At the HISS level, tetragonal Cr1 Cu1 V2 [P4/mmm, #123] shows a near-Fermi-level density of states (DOS, window half-width ≈ 0.2 eV) of 0.576 states/eV per atom, a Fermi velocity averaged over the Fermi surface of 3.909 10⁵ m/s, a Hill-averaged shear modulus G_H of 73.91 GPa, a Young's modulus E in the Hill approximation of 200.0 GPa, an elastic constant C11 of 342.1 GPa and an elastic constant C12 of 161.2 GPa. At the DFT-PBEsol level, monoclinic F2 H2 O1 V2 [C2/c, #15] (+1.2% shear, axes [010] and [001]) shows a net spin moment of 0.57 Bohr magnetons per atom. According to DFT-HSE06, LaTa2Ge2 [I4/mmm] (+1.5% biaxial strain in the (100) plane) has a calculated E_gap of 0.00 eV. According to DFT-HSE06, tetragonal ordered Mg0.25Cd0.75Te [I-42m, #121] ((110)-plane biaxial strain: -1.5%) has a calculated E_gap of 1.92 eV. At the DFT-PBEsol level, MnFeCo4Ga2 [R3m] (+3.6% biaxial strain in the (11-20) plane) shows an ε_⊥ (normal to the (11-20) plane) of -2.474 %. At the HSE06+D3(BJ) level, AsFCl2 [Cm] shows a calculated direct band gap of 4.824 eV and a hole effective mass (harmonic mean over directions) of 1.574 m₀. At the DFT-r2SCAN level, Y2NiGe3 [P6/mmm] (-1.5% biaxial strain in the (11-20) plane) shows an ε_⊥ (normal to the (11-20) plane) of 0.817 %. At the MACE-MPA-0 (machine-learned potential) level, trigonal Al5 As4 Ga1 Sb2 [P3m1, #156] shows a formation energy of -0.33 eV per atom. According to PBEsol+D3(BJ), tetragonal Au1 Br2 Cs1 [P4/nmm, #129] has a mean atomic volume of 31.4 Å3/atom. According to DFT-HSE06, monoclinic As2 Bi3 Ca3 P1 S3 [Cm, #8] has a CBM effective mass of 0.42 m₀. According to PET-OMat-S (machine-learned potential), orthorhombic Al6 Mo1 Ru2 [Fmmm, #69] has a formation energy of -0.47 eV per atom. According to TASK, cubic H6 Mn1 Na1 Rb1 [F-43m, #216] (remark: doubtful) has a hole effective mass (harmonic mean over directions) of 3.671 m₀. According to DFT-PBEsol, ZnTi2O4 [Fd-3m] has a mean atomic volume of 10.7 Å3/atom. At the r2SCAN+D3(BJ) level, Na2BiSbO4 [C2] shows a CBM effective mass of 0.40 m₀. According to WC, tetragonal Ag2 Cu1 P1 S4 [I-42m, #121] has a calculated direct band gap of 0.897 eV. In the lab, Ba4Ta2O9 (P63/m) at ambient pressure shows a volume of 17.83 Å³/atom (diffraction). According to DFT-PBEsol, 6H-Ba4Ta2O9 [P63/m, #176] (at 12 GPa) has a mean atomic volume of 15.5 Å3/atom. At the r2SCAN+D3(BJ) level, trigonal Pt2 S2 Se4 V1 [P3m1, #156] (nonmagnetic calculation) shows a calculated E_gap of 0.00 eV. According to HSE12, monoclinic As2 Bi1 La4 Te1 [P2/m, #10] (remark: without LO-TO splitting) has a highest-frequency Γ mode without LO–TO splitting of 165 1/cm. At the DFT-PBEsol level, cubic In2 Pu1 [Fd-3m, #227] shows a mean atomic volume of 24.5 Å3/atom. At the DFT-r2SCAN level, triclinic C6 Hf2 Nb7 [P1, #1] shows a near-Fermi-level density of states (DOS, window half-width ≈ 0.4 eV) of 0.304 states/eV per atom. According to DFT-PBEsol, tetragonal Co1 Ge8 Mn1 Pd2 [I4mm, #107] (remark: not the ground state) has a formation energy of -0.02 eV per atom. At the DFT (LDA) level, tetragonal O2 Sr1 [I4/mmm, #139] shows a CBM effective mass of 0.56 m₀. According to HSE06+D3(BJ), rhombohedral Sn2 Te6 Ti1 [R-3, #148] has a calculated E_gap of 0.00 eV. According to SevenNet-l3i5 (machine-learned potential), trigonal Cl6 Fe1 K1 La1 [P312, #149] has a mean atomic volume of 31.4 Å3/atom. At the DFT-PBEsol level, rhombohedral Ge1 Li3 Mg4 [R-3m, #166] (keeping the Mg4Ag3Ge lattice) shows a near-Fermi-level density of states (DOS, window half-width ≈ 0.2 eV) of 0.332 states/eV per atom. According to PET-OMat-S (machine-learned potential), cubic K2IrBr6 has a bulk modulus of 12 GPa. According to DFT-r2SCAN, Zr2CrHf2Mn [Cmcm] has a formation energy of 0.20 eV per atom. At the r2SCAN+rVV10 level, orthorhombic Mo1 Se6 Te2 W3 [Pmm2, #25] (remark: doubtful) shows a hole effective mass (harmonic mean over directions) of 0.597 m₀. According to MACE-MPA-0 (machine-learned potential), tetragonal Au1 Ca1 Mg1 Si2 [I-4m2, #119] (keeping the SrMgAuSi2 lattice) has a Hill-averaged shear modulus G_H of 28.97 GPa, a Young's modulus E in the Hill approximation of 73.36 GPa, an elastic constant C11 of 96.83 GPa, an elastic constant C12 of 16.34 GPa, an elastic constant C13 of 33.56 GPa and an elastic constant C33 of 116.9 GPa. According to DFT-PBEsol, alpha-Li3N has a minimum optical phonon frequency ω_min at the Γ point (imaginary modes negative) of -96.72 1/cm. At the optB88-vdW level, hexagonal Cr2 N1 Zn1 [P63/mmc, #194] shows a minimum optical phonon frequency ω_min at the Γ point (imaginary modes negative) of 75.91 1/cm. According to HISS, tetragonal Ge4 Hf1 Ni2 Ti1 [P4mm, #99] has a bulk modulus of 140 GPa.